DFT results

Within r2SCAN+rVV10, BiAuS$_{2}$ (C2/c) is found to have an energy of formation of -0.23 eV per atom. Within r2SCAN+rVV10, Bi$_{2}$TeI (R$\bar{3}$m) is found to have an energy of formation of -0.29 eV per atom. Within DFT-r2SCAN, Cu2Cd3O4Cl2 (I4/mmm) is found to have a largest atomic moment of 0.50 μB, a magnetisation of 0.00 T and a lead of parallel spins over the best other order of -77 meV per magnetic atom. Yb$_{4}$ScAlSi$_{4}$ (P4/m) was studied in DFT-r2SCAN, where its net moment equals 0.17 μB per atom. TiNiCuIn (F-43m) was studied in DFT-r2SCAN, where its energy of formation equals -0.28 eV per atom. CoSbF$_{6}$ (R$\bar{3}$) was studied in r2SCAN+U, where its energy of formation equals -2.32 eV per atom. Sm$_{2}$ZrN$_{3}$ (P$\bar{3}$m1) was studied in DFT-PBE, where its volume equals 14.6 Å³ per atom. PbCuI$_{3}$ (R$\bar{3}$) was studied in r2SCAN+rVV10, where its volume equals 36.5 Å³ per atom. Within DFT-r2SCAN, CsZnH$_{3}$ (P6$_{3}$/mmc) is found to have a density of 3.45 g/cm³, an energy above competing phases of 84 meV/atom and a cohesive energy of 1.99 eV/atom. Within DFT-HSE06, Li$_{2}$CdSiS$_{4}$ (Pmn2$_{1}$) is found to have a volume of 20.7 Å³ per atom. Within DFT-PBE, L10 FePd (P4/mmm) is found to have a volume of 13.8 Å³ per atom. ScCrO$_{3}$ (R3c) was studied in DFT-r2SCAN, where its density equals 4.58 g/cm³, its energy above competing phases equals 39 meV/atom and its cohesive energy equals 6.32 eV/atom. Within HSE06+D3, BiSeI (P6$_{3}$mc) is found to have a net moment of 0.00 μB per atom. In the lab, CuTaN2 (R-3m) shows a band gap of 1.5 eV (delafossite, powder, diffuse reflectance). delafossite-type CuTaN$_{2}$ was studied in r2SCANh, where its calculated band gap equals 1.42 eV. ScVH6 (P4/mmm) was studied in DFT-PBEsol (remark: the magnetic order is undecided), where its largest atomic moment equals 0.24 μB, its magnetisation equals 0.09 T, its size of the spin polarisation at Fermi level equals 12 % and its lead of parallel spins over the best other order equals 3 meV per magnetic atom. RbPt$_{4}$P (P$\bar{1}$) was studied in DFT-r2SCAN, where its net moment equals 0.00 μB per atom.